- AlZnMn2 in P4/mmm, tetragonal: MACE-MPA-0 (machine-learned potential) elastic stiffness constant C44 118.3 GPa, ν_VRH 0.267, longitudinal sound velocity vl (polycrystalline) 6.053 km s⁻¹, polycrystalline transverse sound velocity 3.414 km s⁻¹, ΘD (elastic) 476.5 K
- Al2GaScO6 in Cm, monoclinic, neutral Al vacancy defect (v_Al) (site 2 of 2), 30-atom simulation cell: GGA-PBEsol mean outward displacement of first-shell atoms from the defect site 0.118 Å, maximum host-atom displacement Δr_max 0.291 Å
- AlInCu2O4 in P-3m1, trigonal, (10-10) facet, 5.3-Å-thick slab: MACE-MPA-0+D3(BJ) (machine-learned potential) surface energy 0.9 J/m^2
- ZnCdMgO3 in Cm, monoclinic, Ag incorporated on the Cd sublattice (Ag_Cd) (site 1 of 2), with 25% silver: HSE calculated E_LUMO − E_HOMO 1.072 eV, cell spin magnetic moment 1 Bohr magnetons, maximum local spin moment 0.381 Bohr magnetons
- Mg6SiGe2 in Immm, orthorhombic: LAK (remark: doubtful: it includes the strain energy of another functional's geometry) E_form -0.2 eV atom⁻¹
- FeB-type TiSi, (100) facet, 13.1-Å-thick slab: GGA-PBE surface energy 2.3 J/m^2
- FeCoNi in Imm2, (010) surface, 8.8 Å film: SevenNet-0 (machine-learned potential) surface energy 2.1 J/m^2
- hexagonal CdS: HSE06@PBE calculated electronic band gap 2.1 eV [experiment: band gap 2.41 eV (wurtzite, 300 K)]
- thortveitite-type Sc2Si2O7, (110) facet, 5.1-Å-thick slab: PET-OMAD-S (machine-learned potential) surface energy 1.0 J/m^2
- ZnO in P42/mnm, (100) surface, 11.0 Å film: GGA-PBEsol mean nearest-neighbor separation 1.905 Å, extent of the slab's atomic coordinates along the surface normal 8.904 Å, shortest interatomic contact 1.848 Å
- Sc3Ga5BAl3N12 in P31m, trigonal: MACE-MPA-0 (machine-learned potential) bulk modulus B0 156 GPa
- Ti2SrBaO6 in I4mm, tetragonal: GGA-PBE volume per atom 13 Å³ per atom
- ceria (CeO2) in Fm-3m, neutral Cu interstitial, 24-atom cell, Ce-rich: SevenNet-l3i5 (machine-learned potential) defect formation energy 2.9 eV
- Sn4Pd in Ccce, orthorhombic, (001) facet, 12.8-Å-thick slab: PET-OMAD-S (machine-learned potential) surface energy 0.8 J/m^2
- MnPtMgO4 in Imma, orthorhombic: GGA-PBEsol E_form -1.4 eV atom⁻¹
- SbAs3P4 in P1, triclinic: PET-MAD-S 1.6+D3(BJ) (machine-learned potential) (remark: doubtful: it relaxed to a cell whose proportions differ from the given one's by over 8%) shear modulus (VRH average) 15.85 GPa, E_VRH 39.76 GPa, maximum zone-centre phonon frequency ω_max of the modelled cell 344.4 cm⁻¹, enthalpy of mixing ΔH_mix from the Cmc21 end members AsP and SbP 6.312 meV/atom, ν_VRH 0.254
- AuCu3-type Sn3Y: r²SCAN (remark: doubtful) electronic DOS in a window of about ±0.2 eV centered on the Fermi energy 0.467 states/eV per atom
- In2Pt10AsP in Pmmm, orthorhombic, Ga incorporated on the Pt sublattice (Ga_Pt) (site 5 of 5), with 5% gallium: optB88-vdW electronic DOS in a window of about ±0.4 eV centered on the Fermi energy 0.302 states/eV per atom
- Sc3Y2N5 in I4/mmm, tetragonal, O incorporated on the N sublattice (O_N) (next to 6 Sc), with 20% oxygen: rSCAN (remark: doubtful) cell spin magnetic moment 0.063 Bohr magnetons, maximum local spin moment 0.043 Bohr magnetons
- Bi2Sb2Se3TeS2 in Pm: PBE+D3 (remark: doubtful: it includes the strain energy of another functional's geometry) enthalpy of mixing ΔH_mix from the R3m end members Bi2Sb2Se3Te3 and Bi2Sb2Se3S3 3.754 meV/atom
- Ru3Mo in Fm-3m, cubic: RPBE calculated electronic band gap 0.0 eV
- ordered Ga0.5Al0.5Sb in P-4m2, tetragonal, (100) facet, 6.5-Å-thick slab: GGA-PBEsol calculated electronic band gap 0.0 eV
- rhombohedral AlLaO3: GGA-PBE elastic stiffness constant C44 92.05 GPa, ν_VRH 0.344, longitudinal sound velocity vl (polycrystalline) 6.436 km s⁻¹, polycrystalline transverse sound velocity 3.136 km s⁻¹, ΘD (elastic) 469.6 K [experiment: C44 121 GPa (Brillouin scattering and ultrasound)]
- MgSiO3 in C2/m, monoclinic, (001) facet, 11.1-Å-thick slab: MACE-MPA-0 (machine-learned potential) surface energy 1.4 J/m^2
- Hf4PtS8Se2, sheet: GGA-PBEsol (remark: doubtful: it includes the strain energy of another functional's geometry) E_form -1.3 eV atom⁻¹
- ordered Hg0.5Zn0.5Se in P3m1, trigonal, In incorporated on the Zn sublattice (In_Zn) (site 2 of 2), 1 of 8 replaced: PET-MAD-S 1.6 (machine-learned potential) energy of substitution 0.3 eV
- AlB2 in P6/mmm, (11-20) surface, 10.5 Å film: GGA-PBEsol mean nearest-neighbor separation 1.914 Å, extent of the slab's atomic coordinates along the surface normal 9.433 Å, shortest interatomic contact 1.653 Å
- MnP-type NiSi: r2SCAN+rVV10 electronic DOS in a window of about ±0.4 eV centered on the Fermi energy 0.256 states/eV per atom
- GaP in R-3m, rhombohedral, neutral O at an interstitial site (O_i), 28-atom simulation cell, Ga-rich chemical potentials: SevenNet-0 (machine-learned potential) defect formation energy -2.0 eV
- GeBiSbTe4, nanosheet: HSE06@PBE calculated electronic band gap 1.3 eV
- LaSi2TaO8 in I-4m2: GGA-PBEsol static dielectric constant 15
- TaScO4 in Cmmm, orthorhombic: r²SCAN volume per atom 12 Å³ per atom